Ba$_2$PbSnO$_6$ [Fm$\bar{3}$m] by RPBE -> formation energy -1.8 eV per atom
Cs$_2$SrCo$_2$F$_8$ [R$\bar{3}$m] by PBE+U -> formation energy -2.9 eV per atom
TiVO$_4$ [Imm2] by SCAN (remark: doubtful: it includes the strain energy of another functional's geometry) -> formation energy -3.0 eV per atom
PbHgSeTe [Pmm2] by PBEsol (remark: doubtful: it includes the strain energy of another functional's geometry) -> formation energy -0.1 eV per atom
MgSn$_5$O$_6$ [P4mm] by PBE+D3(BJ) -> formation energy -1.5 eV per atom
Pb$_2$Si$_3$C$_2$Ge$_3$ [R3m] by PET-OMat-S (machine-learned potential) -> formation energy 0.5 eV per atom
ScBN$_2$ [Pna2$_1$] by PET-OMAD-S (machine-learned potential) -> formation energy -1.3 eV per atom
Pb$_2$ZrTiO$_6$ [P4/mmm] by SevenNet-l3i5 (machine-learned potential) -> formation energy -2.3 eV per atom
LaCuCoGe2 [I-4m2] by RPBE (remark: doubtful: it includes the strain energy of another functional's geometry) -> formation energy -0.4 eV per atom
ErTiC4 [Pmmm] by PET-OMat-S (machine-learned potential) -> formation energy 0.1 eV per atom
GaSb [P4/nmm] by LDA (remark: doubtful: it includes the strain energy of another functional's geometry) -> formation energy 0.2 eV per atom [experiment: GaSb (F-43m): formation enthalpy = -41.9 kJ/mol]
Ni$_2$Cu$_2$Al [I4/mmm] by PBE -> formation energy -0.3 eV per atom
GaLu3O6 [R3] by PBE -> formation energy -3.0 eV per atom
TaNbO$_5$ [Pmc2$_1$] by r2SCAN -> formation energy -2.9 eV per atom
SnSi$_4$C$_5$ [R3m] by PBE -> formation energy 0.1 eV per atom
HfZrO$_4$ [P4/nbm] by PBEsol -> formation energy -3.5 eV per atom
In$_3$B$_5$N$_8$ [Pmm2] by LDA (remark: doubtful: it includes the strain energy of another functional's geometry) -> formation energy -0.4 eV per atom
SnHfSi$_2$O$_8$ [Pmmm] by PBE -> formation energy -2.3 eV per atom
ScGe2SbS5 [P3m1] by vdW-DF -> formation energy -0.9 eV per atom
MgZn$_4$S$_5$ [R3m] by PBE -> formation energy -0.9 eV per atom
MnFeNi$_2$ [Pmmm] by AM05 (remark: doubtful: it includes the strain energy of another functional's geometry) -> formation energy 0.0 eV per atom
LiAg2Cl6 [P321] by SevenNet-0 (machine-learned potential) -> formation energy -0.6 eV per atom
La$_2$GeSiO$_7$ [Cm] by revPBE (remark: doubtful: it includes the strain energy of another functional's geometry) -> formation energy -2.7 eV per atom
AgAlSSe [R3m] by PBE -> formation energy -0.6 eV per atom